Calculated properties

Mn₃CuPtNi₇ (Pmmm) by PET-OMat-S (machine-learned potential) (remark: without LO-TO splitting) → top zone-centre optical mode 278 1/cm
TiV₂AlC₂ (P6₃/mmc) by MACE-MPA-0 (machine-learned potential) (remark: without LO-TO splitting) → top zone-centre optical mode 644 1/cm
TiTaMoCo (F4̄3m) by EAM (force field) (remark: without LO-TO splitting) → top zone-centre optical mode 246 1/cm
KSbBr₄ (C2/m) by SevenNet-0+D3(BJ) (machine-learned potential) (remark: without LO-TO splitting) → top zone-centre optical mode 150 1/cm
NbMoB₂ (Amm2) by MACE-MPA-0 (machine-learned potential) (remark: without LO-TO splitting) → top zone-centre optical mode 623 1/cm
Au2Cu7Sn3 (P3m1) by SevenNet-0 (machine-learned potential) (remark: without LO-TO splitting) → top zone-centre optical mode 213 1/cm
Ga₃B₂P₂Sb₃ (I4̄m2) by SevenNet-l3i5 (machine-learned potential) (remark: doubtful: it relaxed to a cell whose proportions differ from the given one's by over 8%; without LO-TO splitting) → top zone-centre optical mode 598 1/cm
NbRu₅NiAl₅ (I4̄m2) by PBEsol (remark: without LO-TO splitting) → top zone-centre optical mode 372 1/cm
LaCrO4 (I41/a) by PET-OMat-S (machine-learned potential) (remark: without LO-TO splitting) → top zone-centre optical mode 765 1/cm
Cs₂Eu₂PAs (P4mm) by MACE-MPA-0 (machine-learned potential) (remark: without LO-TO splitting) → top zone-centre optical mode 190 1/cm
Sr₂IrCd₂ (C2/m) by MACE-MPA-0 (machine-learned potential) (remark: without LO-TO splitting) → top zone-centre optical mode 144 1/cm
AgBiS₂ (P4mm) by GAM (remark: without LO-TO splitting) → top zone-centre optical mode 312 1/cm
PdCo₆Au₂In₃ (P3m1) by MACE-MPA-0 (machine-learned potential) (remark: doubtful: it relaxed to a cell whose proportions differ from the given one's by over 8%; without LO-TO splitting) → top zone-centre optical mode 240 1/cm
CO₂ (P4₂/mnm), at 2 GPa by HSE06+D3 (remark: without LO-TO splitting) → top zone-centre optical mode 2436 1/cm [observed: CO2 (alpha-CO2 (cubic), Pa-3): highest zone-centre phonon 2344 cm⁻¹ (film, 65 K, infrared transmission spectroscopy)]
Na₂TlPS₄ (I4̄2m) by PBEsol (remark: without LO-TO splitting) → top zone-centre optical mode 523 1/cm
Si₆H₂₂N₂O₆P₂ (P2₁/c) by rVV10 (remark: without LO-TO splitting) → top zone-centre optical mode 3592 1/cm
CaMgSn₂O₆ (Pmn2₁) by MACE-MPA-0 (machine-learned potential) (remark: without LO-TO splitting) → top zone-centre optical mode 702 1/cm
Ge₃Sn₃S₄Se₂ (C2/m) by PET-MAD-S 1.6 (machine-learned potential) (remark: without LO-TO splitting) → top zone-centre optical mode 222 1/cm
KrF₃ (P2₁/c) by PET-MAD-S 1.6+D3(BJ) (machine-learned potential) (remark: doubtful: it relaxed to a cell whose proportions differ from the given one's by over 8%; without LO-TO splitting) → top zone-centre optical mode 608 1/cm
Hg₄Te₂SSe (Cm) by Stillinger-Weber (force field) (remark: without LO-TO splitting) → top zone-centre optical mode 325 1/cm
Mn₃FeHg₂Al₂ (Fmmm) by MACE-MPA-0 (machine-learned potential) (remark: without LO-TO splitting) → top zone-centre optical mode 293 1/cm
TaCo₂B₄ (Immm) by HSE06 (remark: without LO-TO splitting) → top zone-centre optical mode 837 1/cm
GdPtPO (P4/nmm) by SevenNet-0 (machine-learned potential) (remark: doubtful: it relaxed to a cell whose proportions differ from the given one's by over 8%; without LO-TO splitting) → top zone-centre optical mode 429 1/cm
Fe₃Co₂ (C2/c) by PBEsol (remark: without LO-TO splitting) → top zone-centre optical mode 330 1/cm